anatase (titanium dioxide), uniaxial strain ∥ [001]: +1% by PET-OMAD-S (machine-learned potential) => cell volume per atom 11.3 A^3/atom; vs experiment: unstrained TiO2 (I41/amd): volume 11.37 Å³/atom (298 K, diffraction)
W2GeSiO8 [#65], in the Hf2GeSiO8 lattice by DFT-PBEsol => density of states within about 0.4 eV of the Fermi energy 0.230 states/eV per atom
TaSbO5 [#6], (001)-plane biaxial strain: -3% by DFT-PBEsol => static dielectric constant 16.0
Zn4SSeTe2 [Pm] by DFT-PBEsol => average Zn-site bond length (4 nearest neighbors) 2.512 Å
TiHfCN [#123], (001)-plane biaxial strain: +2% by DFT-PBE => lowest zone-center optical phonon frequency (negative if imaginary) 211.3 cm⁻¹
Sn2PbSi5 [#35] by DFT-PBEsol => density of states within about 0.2 eV of the Fermi energy 0.092 states/eV per atom
Cd2ZnS2Se [#156], +2.25% [0001]/[1-100] shear strain by HSE06@PBE => calculated band gap 1.43 eV
CuIn [#166] by revPBE (remark: doubtful: it includes the strain energy of another functional's geometry) => heat of formation 0.19 eV/atom
B8 magnesium telluride, (10-10)-plane biaxial strain: -1% by DFT-PBEsol => lowest zone-center optical phonon frequency (negative if imaginary) 96.70 cm⁻¹, direction-averaged optical dielectric constant 9.039, long-wavelength refractive index n_∞ averaged over polarisation directions 3.006
Li4AgInSn2 [R-3m] by DFT (LDA) (remark: doubtful: it includes the strain energy of another functional's geometry) => heat of formation -0.35 eV/atom
PbCdS2 [P3m1] by DFT-PBEsol => theoretical density 7.066 g cm⁻³, mean nearest-neighbour (NN) spacing 2.791 Å, a 3.994 Å, c-axis lattice parameter 19.58 Å, average Cd-site bond length (6 nearest neighbors) 2.734 Å
AuBiSe2 [#156], at 2 GPa by DFT-r2SCAN => density of states within about 0.2 eV of the Fermi energy 0.246 states/eV per atom
TiS [P63/mmc] by DFT-PBEsol => density of states within about 0.2 eV of the Fermi energy 0.568 states/eV per atom
TiTaCo2Si2 [#31] by AM05 => density of states within about 0.4 eV of the Fermi energy 0.637 states/eV per atom
Be2Pb2As3P [#160] by DFT-PBEsol => heat of formation 0.10 eV/atom
MnFePt [#107] by DFT-r2SCAN => net magnetization 0.00 μ_B/atom
TeMoO6 [P4/mmm], at 5 GPa by DFT-PBEsol => a 3.758 Å, c-axis lattice parameter 7.508 Å, theoretical density 5.005 g cm⁻³, mean nearest-neighbour (NN) spacing 1.876 Å
Sc4GeO8 [#12] by DFT-PBEsol => cell volume per atom 11.9 A^3/atom
TaW5N6 [#12] by DFT-r2SCAN (remark: doubtful: it includes the strain energy of another functional's geometry) => heat of formation -0.38 eV/atom
Pt3Fe [#123], (001)-plane biaxial strain: +2.4% by DFT-PBE => a 4.012 Å, c-axis lattice parameter 3.762 Å, theoretical density 17.58 g cm⁻³, mean nearest-neighbour (NN) spacing 2.750 Å, smallest first-neighbour distance of platinum 2.750 Å, longest Pt–X distance (X = first-shell neighbor) 2.837 Å; vs experiment: unstrained Pt3Fe (isoferroplatinum, Pm-3m): density 18.41 g/cm³ (calculated from X-ray cell)
MgCd3SSe3 [#160], +1.8% [1-100]/[11-20] shear strain by DFT-PBEsol => mean nearest-neighbour (NN) spacing 2.569 Å, smallest first-neighbour distance of sulfur 2.527 Å, longest S–X distance (X = first-shell neighbor) 2.566 Å
MgCdSn2O4 [#99] by SCAN (remark: doubtful: it includes the strain energy of another functional's geometry) => heat of formation -1.56 eV/atom
CaBaHf2O6 [#123] by DFT (LDA) => calculated band gap 3.51 eV
Al3As2Sb [P3m1] by DFT-PBEsol => B_0 64 GPa
ordered Cd0.25Mg0.75F2 [#12] by revPBE+D3(BJ) => m_e* 0.58 m_e
NaLiO [#216] by PBE0@PBE => calculated E_g (direct) 5.132 eV
Mg3Y16Ni4Al [R3m] by DFT-PBE => heat of formation -0.24 eV/atom
bismuth-IV, under biaxial strain of +1.6% in the (001) plane, other dimensions fixed by DFT-PBE => calculated band gap 0.00 eV; vs experiment: Bi (phase not stated): band gap 0.8 eV (monolayer, planar honeycomb bonded to SiC(0001), topologically nontrivial gap)
SrTaSbO6 [F-43m] by DFT-PBE => m_e* 0.35 m_e
huntite-type LaFe3B4O12, (0001)-plane biaxial strain: +0.75% by DFT-HSE06 (remark: not the ground state) => calculated band gap 3.35 eV
MgZnGe2O6 [#146] by SevenNet-0 (machine-learned potential) => B_0 164 GPa
ScAuC [P63mc] by DFT-PBE => theoretical density 9.184 g cm⁻³, mean nearest-neighbour (NN) spacing 2.340 Å, a 3.799 Å, c-axis lattice parameter 7.347 Å, average C-site bond length (10 nearest neighbors) 2.809 Å